{"compound": "AgCuIn4", "space_group": "I422", "method": "GGA-PBEsol", "volume per atom [Å3/atom]": 20.4}
{"compound": "In-Ga compound InGa", "space_group": "R3̄m, rhombohedral", "method": "RPBE", "volume per atom [Å3/atom]": 24.9}
{"compound": "scandium lead niobium oxide ScPb₂NbO₆", "space_group": "Amm2, orthorhombic", "system": "-4.5% (100) biaxial strain", "method": "MACE-MPA-0 (machine-learned potential)", "volume per atom [Å3/atom]": 13.7}
{"compound": "L10 CuNi", "method": "GGA-PBE", "volume per atom [Å3/atom]": 11.3}
{"compound": "magnesium selenide", "space_group": "P6₃mc, hexagonal", "method": "r²SCAN", "volume per atom [Å3/atom]": 26.2}
{"compound": "potassium magnesium antimonide KMgSb", "space_group": "P4/nmm, tetragonal", "method": "MACE-MPA-0 (machine-learned potential)", "volume per atom [Å3/atom]": 32.6, "experiment": "volume = 31.65 Å³/atom (diffraction)"}
{"compound": "MgGeN2", "space_group": "R-3m", "system": "+2% biaxial strain in the (0001) plane", "method": "vdW-DF-C09", "volume per atom [Å3/atom]": 10.1}
{"compound": "tin zirconium germanide Sn₄ZrGe₃", "space_group": "P3m1, trigonal", "method": "SevenNet-l3i5 (machine-learned potential)", "volume per atom [Å3/atom]": 30.0}
{"compound": "calcium lead niobium oxide CaPbNb₂O₆", "space_group": "P4mm, tetragonal", "method": "GGA-PBEsol", "volume per atom [Å3/atom]": 13.0}
{"compound": "ScNb2VB4", "space_group": "P1", "system": "P1 order with 59% unlike pairs", "method": "GGA-PBE", "volume per atom [Å3/atom]": 11.2}
{"compound": "molybdenum iron boride MoFe₂B₄", "space_group": "Immm, orthorhombic", "system": "-1% uniaxial strain parallel to [010]", "method": "PET-OMat-S (machine-learned potential)", "volume per atom [Å3/atom]": 8.3, "experiment": "unstrained MoFe2B4 (Immm): volume = 8.47 Å³/atom (diffraction)"}
{"compound": "YReIr2Si2", "space_group": "Cmmm", "method": "GGA-PBE", "volume per atom [Å3/atom]": 16.6}
{"compound": "lanthanum nickel silicide LaNiSi", "space_group": "I4₁md, tetragonal", "method": "WC", "volume per atom [Å3/atom]": 19.7}
{"compound": "Gd3Pt2Al2", "space_group": "Pbcm", "method": "PBE+U", "volume per atom [Å3/atom]": 22.7}
{"compound": "PbSb2O6-type strontium metaantimonate", "space_group": "P3̄1m, trigonal", "method": "MS2", "volume per atom [Å3/atom]": 14.6, "experiment": "volume = 14.35 Å³/atom (294 K, diffraction)"}
{"compound": "titanium tin selenide TiSn₃Se₈", "space_group": "P3̄m1, trigonal", "system": "-2% uniaxial strain parallel to [11̄00]", "method": "PBE+D3(BJ)", "volume per atom [Å3/atom]": 24.3}
{"compound": "Ru-Co-Ni-Al compound RuCoNi₃Al₅", "space_group": "Amm2, orthorhombic", "system": "-3% uniaxial strain parallel to [010]", "method": "GGA-PBE", "volume per atom [Å3/atom]": 12.2}
{"compound": "LiTaO3", "space_group": "C2/c", "method": "GGA-PBE", "volume per atom [Å3/atom]": 12.4, "experiment": "LiTaO3 (R3c): volume = 10.56 Å³/atom (diffraction)"}
{"compound": "indium gallium aluminum nitride In₂GaAlN₄", "space_group": "P3m1, trigonal", "system": "P3m1 configuration, 10% heteroatomic pairs", "method": "PET-OMAD-S (machine-learned potential)", "volume per atom [Å3/atom]": 13.2}
{"compound": "C₅Si₇", "space_group": "P3m1, trigonal", "system": "6 GPa", "method": "MEAM (force field)", "volume per atom [Å3/atom]": 11.3}
{"compound": "IrCo5", "space_group": "Cmmm", "system": "-3% uniaxial strain along [100]", "method": "GGA-PBEsol", "volume per atom [Å3/atom]": 11.0}
{"compound": "InBAsSb", "space_group": "R3m, rhombohedral", "method": "GGA-PBE", "volume per atom [Å3/atom]": 23.8}
{"compound": "magnesium zinc oxide Mg₂ZnO₃", "space_group": "C2/m, monoclinic", "system": "-3% (001) biaxial strain", "method": "rigid-ion Morse (force field)", "volume per atom [Å3/atom]": 9.0}
{"compound": "westerveldite (iron arsenide)", "system": "+3% (001) biaxial strain", "method": "GGA-PBEsol", "volume per atom [Å3/atom]": 13.4, "experiment": "unstrained FeAs (Pnma): volume = 13.81 Å³/atom (diffraction)"}
{"compound": "magnesium silicon nitride", "space_group": "P3m1, trigonal", "method": "PET-OMAD-S (machine-learned potential)", "volume per atom [Å3/atom]": 10.9}
{"compound": "Pt-Fe compound PtFe₃", "space_group": "R3̄m, rhombohedral", "method": "SevenNet-l3i5 (machine-learned potential)", "volume per atom [Å3/atom]": 13.3, "experiment": "PtFe3 (Pm-3m): volume = 12.97 Å³/atom (diffraction)"}
{"compound": "MgS", "space_group": "P63mc", "system": "-2.4% biaxial strain in the (0001) plane", "method": "PBE+D3", "volume per atom [Å3/atom]": 22.4, "experiment": "unstrained MgS (Fm-3m): volume = 17.61 Å³/atom (diffraction)"}
{"compound": "europium(II) sulfide", "space_group": "Fm3̄m, cubic", "method": "MACE-MPA-0 (machine-learned potential)", "volume per atom [Å3/atom]": 25.1, "experiment": "volume = 26.58 Å³/atom (diffraction)"}
{"compound": "Au-Cu-Sn compound AuCuSn₂", "space_group": "P3̄m1, trigonal", "system": "-2.4% uniaxial strain parallel to [0001]", "method": "GGA-PBEsol", "volume per atom [Å3/atom]": 20.1}
{"compound": "hexagonal diamond Si", "space_group": "P63/mmc", "method": "GFN1-xTB (tight binding)", "volume per atom [Å3/atom]": 22.0, "experiment": "Si (Fd-3m): volume = 20.02 Å³/atom (diffraction)"}
{"compound": "Ga2AlSb3", "space_group": "Imm2", "system": "at 4.5 GPa", "method": "PET-MAD-S 1.6+D3(BJ) (machine-learned potential)", "volume per atom [Å3/atom]": 26.6}
{"compound": "SnGe2Te3", "space_group": "P3m1", "method": "SevenNet-l3i5 (machine-learned potential)", "volume per atom [Å3/atom]": 29.9}